formula; space group; system; measured; theory; remark; result
intermetallic HfTa₃Nb₂Ru₆; P4mm; -; -; optB88-vdW; -; electronic density of states near the Fermi level (within about 0.4 eV) 0.872 states/eV per atom
intermetallic NbFe₄Rh; F4̄3m; ↑↑↓↓ spin order; -; DFT-PBEsol; -; magnetic moment 0.0 Bohr magnetons per atom
intermetallic CoAu₅; P4/mmm; -; -; DFT-PBEsol; -; magnetic moment 0.3 Bohr magnetons per atom
rhombohedral perovskite LaAlO₃; -; sheared by +3% between the [0001] and [112̄0] axes; unstrained LaAlO3 (R-3c): band gap 5.6 eV (single crystal, optical measurement); HSE12s; -; "calculated minimum direct band gap 5.282 eV; median photon energy hν for optical transitions 10.95 eV"
intermetallic PdTl₆; P4/mmm; -; -; DFT-PBEsol; -; volume 27 Å^3/atom
intermetallic Zr₂PdMn₃Al₂; P3m1; under biaxial strain of +0.8% in the (101̄0) plane; -; DFT-PBEsol; -; "electronic density of states near the Fermi level (within about 0.2 eV) 1.052 states/eV per atom; DOS spin polarization near E_F -29.81 %; largest atomic spin magnetic moment 2.986 μ_B; strain energy 0.953 meV/atom; mean biaxial stress (tension positive) 1.230 GPa"
cobalt tin sulfide Co₃Sn₂S₂; R3̄m; -; saturation moment per atom 0.1286 μB (single crystal, 2 K, SQUID magnetometry); BLYP; -; magnetic moment 0.1 Bohr magnetons per atom
radium chromium sulfide RaCrS₂; P4/nmm; ferromagnetic; -; v2-sregTM; -; magnetic moment 1.0 Bohr magnetons per atom
cobalt palladium iridium germanide CoPd₂IrGe₈; C2; -; -; DFT-r2SCAN; -; electronic density of states near the Fermi level (within about 0.4 eV) 0.293 states/eV per atom
RbAg2AuS2; C2/m; C2/m order with 67% unlike pairs; -; MACE-MPA-0 (machine-learned potential); -; volume 31 Å^3/atom
titanium cadmium carbide Ti₆Cd₂C; Fm3̄m; -; -; DFT-PBEsol; -; volume 16 Å^3/atom
tantalum cobalt nickel silicide Ta₂CoNiSi₄; Pm; -; -; optPBE-vdW; doubtful: it includes the strain energy of another functional's geometry; formation energy per atom -0.3 eV atom⁻¹